Computed values

We ran HSEsol+SOC on Cd2Zn3Se4Te (space group Imm2) and found that its computed lowest direct bandgap is 1.226 eV. We ran HSE06 hybrid DFT on Cs2MgPbSe4 (space group I-42m) (on the lattice of Cs2MgPbTe4) and found that its computed lowest direct bandgap is 1.884 eV. When rhombohedral B2PSb (space group R3m) is calculated with MACE-MPA-0 (machine-learned potential) (remark: without LO-TO splitting), the top zone-centre optical mode is 563 cm^-1. When orthorhombic YMoN3 (space group Ama2) (-1.5% biaxial strain in the (010) plane) is calculated with DFT (PBEsol), the E_strain is 4.921 meV per atom and the half-trace of the in-plane stress tensor (compression negative) is -3.662 GPa. We ran EAM (force field) on tetragonal NiAu4Cu2 (space group I4/mmm) (remark: without LO-TO splitting) and found that its top zone-centre optical mode is 215 cm^-1. We ran DD-RSH-CAM on monoclinic SrO2 (space group C2/c) (-2.25% biaxial strain in the (001) plane, other dimensions held) and found that its computed lowest direct bandgap is 7.839 eV. When monoclinic Al5P2As3 (space group Cm) is calculated with r2SCAN meta-GGA, the formation energy is -0.7 eV atom⁻¹. We ran HSE06 hybrid DFT on cubic MnFeSn2 (space group Fm-3m) and found that its wavenumber of the lowest-lying optical phonon at the Brillouin zone centre (negative if imaginary) is 42.21 cm^-1. When trigonal TaW2Mo2C5 (space group P3m1) is calculated with WC, the computed band gap is 0.0 eV. When monoclinic B5P2AsBi2 (space group C2) (at 10 GPa) is calculated with r2SCAN+D3(BJ), the mean clamped-ion dielectric constant is 11.57 and the n∞ (orientational average) is 3.402. When tetragonal Mo2IrNi (space group P4/mmm) is calculated with r2SCAN meta-GGA, the theoretical density is 13.21 g cm⁻³, the mean nearest-neighbor separation is 2.667 Å, the cell parameter a is 3.772 Å, the lattice parameter c is 3.914 Å and the mean distance d_avg of the 12 nearest atoms from the Ir site is 2.701 Å. When unstrained CsZn4P3 (P4/mmm) is measured, a = 4.085, c = 10.333 Å (200 K, diffraction). We ran r2SCAN meta-GGA on tetragonal CsZn4P3 (space group P4/mmm) (+2.4% uniaxial strain along [001]) and found that its cell parameter a is 4.043 Å, its lattice parameter c is 10.68 Å, its theoretical density is 4.638 g cm⁻³, its mean nearest-neighbor separation is 2.589 Å, its distance from zinc to the closest atom in its first coordination shell is 2.394 Å and its maximum first-shell Zn–neighbour separation r_max is 2.573 Å. We ran PET-OMat-S (machine-learned potential) on monoclinic Sn2GePb5 (space group Pm) (+3% biaxial strain in the (001) plane) and found that its wavenumber of the lowest-lying optical phonon at the Brillouin zone centre (negative if imaginary) is 10.77 cm^-1. We ran HISS on tetragonal Ag2Cu2TiS4 (space group I-42m) (remark: without LO-TO splitting) and found that its top zone-centre optical mode is 439 cm^-1. We ran r2SCAN+SOC on trigonal BaSrZn2SiGe (space group P3m1) and found that its V/N is 26 Å³/atom. As measured, CrO2 (P42/mnm) has a saturation moment per atom of 0.667 μB (0 K). When CrO2 (space group Pa-3) is calculated with HSE06 hybrid DFT, the magnetization M is 0.7 μ_B/atom. We ran r2SCAN meta-GGA on trigonal HfZrTiSe6 (space group P312) and found that its computed lowest direct bandgap is 0.878 eV. We ran r2SCAN meta-GGA on tetragonal Ba2HfS2Se2 (space group I4/mmm) (+2.4% biaxial strain in the (001) plane, other dimensions held) and found that its computed band gap is 1.0 eV. We ran HSE06 hybrid DFT on tetragonal InAl2BN4 (space group P-42m) (+1% biaxial strain in the (001) plane) and found that its computed lowest direct bandgap is 3.203 eV. We ran r2SCAN meta-GGA on cubic Mg2Sc6N (space group Fm-3m) (remark: doubtful) and found that its electron-phonon coupling strength λ is 0.194 and its electron mean free path at 300 K is 6.162 nm. When monoclinic Pb2ZnS3 (space group C2/m) is calculated with AM05, the V/N is 23 Å³/atom. We ran r2SCAN+SOC on orthorhombic LaZn3Si (space group Fmm2) and found that its D(E) averaged from about 0.4 eV below to about 0.4 eV above EF is 0.272 states/eV per atom. We ran r2SCAN+SOC on Ni3In (space group Pm-3m) and found that its D(E) averaged from about 0.2 eV below to about 0.2 eV above EF is 0.715 states/eV per atom, its maximum atom-resolved spin moment is 0.342 μ_B and its maximum absolute m_orb over all atomic sites is 0.025 μ_B. We ran r2SCAN+D3(BJ)-ATM on orthorhombic V5Ge (space group Cmmm) (at 15 GPa) and found that its computed band gap is 0.0 eV.